Computed values

- cubic FeMo in Pm3̄m: DFT-r2SCAN calculated band gap 0.00 eV
- tetragonal TaZn in P4/nmm: HSEsol calculated band gap 0.00 eV
- monoclinic C₆H₁₈Cl₂N₂Pd in C2/m: r2SCAN+rVV10 calculated band gap 2.53 eV
- Li2SnGeS4 in Cm, -1.5% biaxial strain in the (100) plane, other dimensions held: DFT-PBEsol calculated band gap 1.70 eV
- monoclinic AsSb in P2₁/m: HSE06+D3(BJ) calculated band gap 0.00 eV [expt.: AsSb (R3m): band gap 0 eV (metallic, no gap)]
- tetragonal AgIr₂Zn₅ in I4/mmm, +1% strain along [100], no Poisson relaxation: MS0 calculated band gap 0.00 eV
- monoclinic Hf₂Mn in C2/m, cell parameters taken from Hf₂Mo: HSE12s calculated band gap 0.00 eV
- Li2PbSnS2Se2 in P2, +1.5% biaxial strain in the (001) plane: DFT-HSE06 calculated band gap 2.66 eV
- Ta2CrFe in P4/mmm: v2-sregTM calculated band gap 0.00 eV
- tetragonal Al₂MgSe₄ in I4̄: DFT-PBEsol calculated band gap 2.63 eV
- monoclinic As₃HfNi₄PTiZr in Pm: DFT-HSE06 calculated band gap 0.00 eV
- MnFeCo3Ni3 in P4mm, +3.6% biaxial strain in the (001) plane: SCAN calculated band gap 0.00 eV